Simulation summary

- Ag2BiHg6O12Sb (#148): DFT-r2SCAN directional harmonic mean hole mass ⟨1/mh*⟩⁻¹ 1.578 m₀, isotropic shear modulus μ (Hill approximation) 22.45 GPa, polycrystalline Young's modulus (Hill) 59.27 GPa, speed of sound (longitudinal, polycrystalline) 3.025 km s⁻¹
- O4Rb2U (#139): DFT-HSE06 lattice parameter a 4.359 Å, lattice parameter c 13.97 Å, mass density 5.916 g/cm^3, average distance from each atom to its closest neighbor 2.282 Å, smallest interatomic separation 1.907 Å; vs experimental value: a = 4.345, c = 13.83 Å (K2MgF4 type)
- Rb2NiCl5 (I4mm), (100) surface, 10.5 Å film: HISS magnetic moment 0.1 Bohr magnetons per atom
- Ir2Ni (#139), (001) surface, 21.6 Å thick: DFT-PBEsol N(E) within ~0.2 eV of EF 1.384 states/eV per atom
- SrVO2H (P4/mmm), Mn substituting for V, 1 in 8: r2SCAN-L (remark: doubtful: it includes the strain energy of another functional's geometry) substitution energy E_sub 1.2 eV
- AgC2Na (#123): DFT-r2SCAN isotropic shear modulus μ (Hill approximation) 20.24 GPa, polycrystalline Young's modulus (Hill) 52.31 GPa, elastic stiffness c11 44.38 GPa, elastic stiffness c12 13.93 GPa, elastic stiffness c13 4.19 GPa, elastic stiffness c33 373.6 GPa
- AgCu2I4 (#82): DFT-r2SCAN N(E) within ~0.4 eV of EF 0.760 states/eV per atom
- Ge4Ni3Pd4Ti (#111), (001) surface, 12.8 Å thick: HISS magnetic moment 0.2 Bohr magnetons per atom
- RaPtBiO6 (P312), neutral O interstitial, 27-atom cell, from the pure elements: N12 (remark: doubtful: it includes the strain energy of another functional's geometry) energy of formation 3.0 eV
- BSe (P-3m1), sheet, 2 layers: LDA+SOC (remark: doubtful: the cell may not be fully relaxed) theoretical bandgap 2.2 eV
- D019 Co3Pt, (0001) surface, 8.2 Å thick: DFT-r2SCAN average distance from each atom to its closest neighbor 2.452 Å, vertical distance between the film's topmost and bottommost nuclei 6.279 Å, smallest interatomic separation 2.410 Å
- Cr23C6 (Fm-3m), Ca substituting for Cr (12-fold site), 1 in 23: DFT-r2SCAN lattice parameter a 10.59 Å, mean dopant-site bond length (CN = 12) 2.676 Å, per-atom volume change ΔV/V0 3.003 %
- Ni3Sb (#223), neutral Sb_Ni center, 32 atoms/cell: DFT-HSE06 N(E) within ~0.4 eV of EF 0.460 states/eV per atom
- Hf3S9SeZr2 (#156), neutral V_Zr center (site 2 of 2), 45-atom host supercell, chemical potentials taken from the elemental phases: rVV10 energy of formation 7.0 eV
- CuAl2-type BCr2, S_B center, substituted fraction x = 1/8: DFT-PBEsol N(E) within ~0.4 eV of EF 0.850 states/eV per atom
- O2Ti(B): DFT-HSE06 mean atomic volume 12 A^3/atom; vs experimental value: TiO2 (P42/mnm): volume 10.41 Å³/atom (diffraction)